Q: What does GGA-PBEsol give for Sc$_{3}$Cu$_{2}$Zn (space group P4/mmm) (-1% uniaxial deformation along [110])?
A: The theoretical band-gap energy is 0.00 eV.

Q: What does HSE06 give for BeAg2PbS4 (space group I-4) (remark: doubtful: it includes the strain energy of another functional's geometry)?
A: The E$_{form}$ is -0.40 eV/atom.

Q: What does LDA give for Ta$_{2}$CSe$_{2}$ (space group C2/m)?
A: The average DOS within approximately ±0.4 eV of the Fermi level is 0.214 states/eV per atom.

Q: What does AM05 give for InAsS (space group P2$_{1}$/m)?
A: The mean atomic volume is 21.9 A^3/atom.

Task: estimate the rigid-ion Morse (force field) result for rutile GeO$_{2}$ ((110)-plane biaxial strain: -0.75%).
Answer: mean atomic volume 9.3 A^3/atom
Experimentally, unstrained GeO2 (P42/mnm) has a volume of 9.23 Å³/atom (diffraction).

Task: estimate the PET-OMat-S (machine-learned potential) result for CaIr2SiGe (space group I4mm) (+1% biaxial strain in the (100) plane) (remark: without LO-TO splitting).
Answer: top zone-centre optical mode 378 1/cm

Q: What does PET-OMat-S (machine-learned potential) give for HfMnGe (space group P$\bar{6}$2m)?
A: The E$_{form}$ is -0.55 eV/atom.

Task: estimate the rVV10 result for Rb$_{2}$Ca$_{2}$H$_{4}$ClF (space group I4/mmm).
Answer: Debye temperature from elastic constants 343.5 K

Task: estimate the optB86b-vdW result for NaCl-type CdSe (remark: without LO-TO splitting).
Answer: top zone-centre optical mode 97 1/cm
In experiments on CdSe (wurtzite, P63mc), the zone-centre TO phonon is 174.8 cm⁻¹ (single crystal, 300 K, 785 nm excitation, Raman scattering).

Q: What does GGA-PBEsol give for barium titanium nitride (BaTiN2) (space group I-42d, tetragonal) (20 GPa)?
A: The frequency of the lowest Γ-point optical mode (negative values denote imaginary frequencies) is 83.04 1/cm, the one-third of the trace of the high-frequency dielectric tensor is 8.527, the isotropically averaged refractive index n(λ → ∞) is 2.920 and the Δn (n$_{e}$ − n$_{o}$) is -0.302.

Q: What does DD-RSH-CAM give for YAlN$_{2}$ (space group P3m1) ((10$\bar{1}$0)-plane biaxial strain: -1.5%)?
A: The theoretical direct band gap is 3.826 eV.

Q: What does TASK give for SrSb$_{2}$Sc$_{2}$O$_{7}$ (space group R32)?
A: The electron effective mass m* is 1.64 m0.

Q: What does LDA give for NiPd$_{2}$In$_{3}$ (space group P$\bar{3}$m1) (cell parameters taken from Pd$_{2}$PtIn$_{3}$)?
A: The average DOS within approximately ±0.2 eV of the Fermi level is 0.410 states/eV per atom.

Q: What does r²SCAN give for bcc Ta?
A: The mean atomic volume is 18.0 A^3/atom.
Experiment gives it a volume of 18.06 Å³/atom (diffraction).

Q: What does MACE-MPA-0 (machine-learned potential) give for SrBiBS4 (space group C2/m)?
A: The mean atomic volume is 24.0 A^3/atom.

Task: estimate the DD-RSH-CAM result for CaMgS$_{2}$ (space group Cmcm).
Answer: theoretical direct band gap 4.607 eV